Calculated properties

PET-OMat-S (machine-learned potential) predicts that zincblende copper(I) chloride (F-43m, No. 216) has a bulk modulus B of 52 GPa. In the lab, it shows a bulk modulus of 38.1 GPa (powder, high-pressure neutron diffraction).
PBE+U predicts that NiCoMg8O10 (P1, No. 1) has a cell volume per atom of 12.2 A^3/atom.
r2SCAN gives AlIn5As4P2 (Pmm2, No. 25) a lattice constant a of 4.208 Å, a b of 12.68 Å, a c of 5.959 Å, a crystal density of 5.029 g/cm³ and a nearest-neighbor distance averaged over all atoms of 2.536 Å.
HSEsol gives TiO2 (P3221) a calculated minimum direct band gap of 5.133 eV. In the lab, TiO2 (anatase, I41/amd) shows a smallest direct gap of 3.98 eV (experiment quoted from earlier work).
HSE06@PBE predicts that SnSi7 (Pm, No. 6) (ε_biax = -0.5% in the (001) plane) has a calculated band gap of 0.71 eV.
GFN1-xTB (tight binding) gives GaIn3N4 (C2/m, No. 12) (ε_biax = -1.6% in the (001) plane) a cell volume per atom of 13.1 A^3/atom.
SevenNet-l3i5 (machine-learned potential) gives AlCo2 (P-3m1, No. 164) a formation energy from the elements of -0.36 eV per atom.
LDA gives TaNbO5 (P2/m) (-1% biaxial strain in the (100) plane) a calculated band gap of 1.69 eV.
CHGNet 0.3.0 (machine-learned potential) gives β-quartz silica (under 4 GPa pressure) a cell volume per atom of 13.6 A^3/atom. In experiments on SiO2 (P6222) at ambient pressure, the volume is 13.23 Å³/atom (diffraction).
PBE+D3(BJ) predicts that In3B5N8 (P3m1, No. 156) has a crystal density of 4.643 g/cm³, a nearest-neighbor distance averaged over all atoms of 1.813 Å, a lattice constant a of 2.648 Å, a c of 30.06 Å and an average first-shell bond length around the In site of 2.296 Å.
LDA gives VW4N5 (I4/m, No. 87) (remark: doubtful: it includes the strain energy of another functional's geometry) a formation energy from the elements of -0.71 eV per atom.
r2SCAN predicts that GeSi2C3 (P63mc, No. 186) has a bulk modulus B of 215 GPa.
WC gives AlScYN3 (Imm2, No. 44) (under biaxial strain of -3% in the (010) plane, other dimensions fixed) a calculated minimum direct band gap of 1.019 eV.
GW (G₀W₀@PBE) predicts that GeSi5 (Imm2, No. 44) has a calculated minimum direct band gap of 1.558 eV.
MACE-MPA-0 (machine-learned potential) gives ZrLi5NAs2 (P4/mmm, No. 123) a polycrystalline shear modulus in the Voigt-Reuss-Hill approximation of 40.80 GPa, a Hill Young's modulus EH of 101.0 GPa, a C11 of 112.0 GPa, a C12 of 29.08 GPa, a C13 of 30.44 GPa and a C33 of 191.2 GPa.
PBEsol predicts that GaAl2Sc3N6 (C2/m, No. 12) has a frequency of the lowest Γ-point optical mode (negative values denote imaginary frequencies) of 82.92 cm⁻¹.